DFT results

[TM] L12 ZrPt3: volume per atom = 16.0 Å³/atom; vs measured: volume 15.88 Å³/atom (diffraction)
[PBEsol] SrPbLaTaO6 (Cm, No. 8), using the BaSrLaTaO6 cell parameters (remark: without LO-TO splitting): ω_max(Γ) = 744 cm⁻¹
[PBEsol] tungsten trioxide (P2_1/c, No. 14): average bond length from W to its 6 closest atoms = 1.921 Å
[PBEsol] Mg2ZnCdTe4 (Pm, No. 6), (001) plane strained biaxially by +2.4%, remaining dimensions unchanged: E_strained − E_unstrained = 9.964 meV atom⁻¹, average in-plane normal stress (+ tensile, − compressive) = 1.971 GPa
[r2SCAN] CoAg4Sn (C2/m): average of the 12 shortest interatomic distances from the Co site = 2.889 Å
[PET-OMAD-S (machine-learned potential)] HfSiC2 (Cm, No. 8) (remark: without LO-TO splitting): ω_max(Γ) = 772 cm⁻¹
[PET-OMat-S (machine-learned potential)] YFe2Ga2C (P4/mmm, No. 123): lowest ω_opt(Γ) (< 0 if imaginary) = 148.2 cm⁻¹
[rVV10] Pb2CdI6 (P-31m), at 6 GPa (remark: without LO-TO splitting): ω_max(Γ) = 138 cm⁻¹
[r²SCAN+D3(BJ)] Li2HgCl3I (P1, No. 1) (remark: doubtful: it includes the strain energy of another functional's geometry): formation energy per atom = -1.44 eV atom⁻¹
[PET-OMat-S (machine-learned potential)] NiZn8 (I4/mmm, No. 139): lowest ω_opt(Γ) (< 0 if imaginary) = 83.69 cm⁻¹
[SevenNet-0 (machine-learned potential)] TaMo2S5Se (P3m1, No. 156) (remark: doubtful: it includes the strain energy of another functional's geometry): formation energy per atom = -0.91 eV atom⁻¹
[r2SCAN] Y3NbO7 (Cmcm, No. 63): volume per atom = 13.0 Å³/atom